Simulation summary

formula  symmetry  case  lab value  theory  result
C6H6N2O4S  Cc  at a pressure of 4.5 GPa  -  HSE06+D3  longest C–neighbour distance in the first coordination sphere 1.440 Å; (V − V_0)/V_0 -14.97 %
Rb2GeH5F  I4mm  -  -  DFT (PBEsol)  computed minimum direct energy gap 1.973 eV
WZ InP  -  -2.4% isotropic strain within the (10-10) plane  InP (P63mc): band gap = 1.42 eV (nanostructure, 300 K, photoluminescence)  RS-DDH  computed minimum direct energy gap 1.351 eV
CdHg4Se3STe  C2221  -2% biaxial strain in the (010) plane  -  HSEsol  V/N 28.3 Å^3/atom